crystal & symmetry & case & observed & method & remark & result \\
\hline
Au$_5$AgPtCd & Immm & - & - & PBEsol+SOC & - & density of states within about 0.4 eV of the Fermi energy 0.355 states/eV per atom \\
ordered CaIn$_{1.5}$Ga$_{0.5}$Te$_4$ & Pm & ε$_{biax}$ = +3.6% in the (010) plane, all other strains zero & - & PET-OMat-S (machine-learned potential) & without LO-TO splitting & highest Γ-point phonon frequency 195 cm⁻¹ \\
Ga3In2P4Sb & Cm & - & - & r²SCAN & - & formation enthalpy -0.37 eV atom⁻¹ \\
Mg$_2$CaPAs & P3m1 & - & - & M08-HX & - & calculated band-gap energy 3.99 eV \\
Pb2HfO4 & P42/mbc & - & - & r²SCAN & - & average volume per atom 18.0 A^3/atom \\
SnHfCd$_2$O$_6$ & R3 & +1.5% biaxial strain parallel to (0001) & - & r²SCAN & - & strain component in the direction normal to (0001) -1.635 % \\
NiFeIr$_2$ & I$\bar{4}$m2 & - & - & HSE06 & without LO-TO splitting & highest Γ-point phonon frequency 222 cm⁻¹ \\
LiGaO$_2$ (lithium gallium oxide) & I4$_1$/amd & - & LiGaO2 (Pna21): band gap = 5.6 eV (powder, optical band gap) & SCAN+rVV10 & doubtful: the cell isn't fully relaxed & calculated E$_g$ (direct) 4.498 eV \\
InAgIrMg & F$\bar{4}$3m & - & - & MS-B86bl & - & average volume per atom 17.1 A^3/atom \\
Au$_2$LaSrSb$_2$ & P$\bar{3}$m1 & - & - & HSE06 & doubtful: it includes the strain energy of another functional's geometry & formation enthalpy -1.01 eV atom⁻¹ \\
Cu2Si2S3O3 & Pmm2 & - & - & LDA & - & total magnetic moment per atom 0.00 μB/atom \\
CdAl$_2$Se$_4$ (cadmium aluminum selenide) & P$\bar{4}$2m & - & CdAl2Se4 (I-4): volume = 25.20 Å³/atom (diffraction) & PET-OMAD-S (machine-learned potential) & - & average volume per atom 25.2 A^3/atom \\
Sr2CuO3 & Immm & +1.2% biaxial strain in the (001) plane & unstrained Sr2CuO3 (Immm): optical gap = 1.5 eV (roughly, the absorption edge, at an unstated temperature) & PBEsol+DMFT & - & calculated band-gap energy 0.00 eV \\
As2GeO5 & Cmc21 & - & - & PBEsol & - & formation enthalpy -1.32 eV atom⁻¹ \\
Ga$_2$CS & I$\bar{4}$2d & -1.2% biaxial strain parallel to (100) & - & PET-OMAD-S (machine-learned potential) & - & average volume per atom 15.4 A^3/atom \\
ordered Sr$_5$Mg$_{0.5}$Cd$_{0.5}$ & I4/mmm & - & - & MACE-MPA-0 (machine-learned potential) & - & elastic stiffness c44 11.69 GPa; VRH Poisson's ratio 0.249; polycrystalline longitudinal sound velocity 3.001 km/s; transverse wave speed c$_T$ in a polycrystalline solid 1.734 km/s; Debye temperature (elastic) 157.4 K \\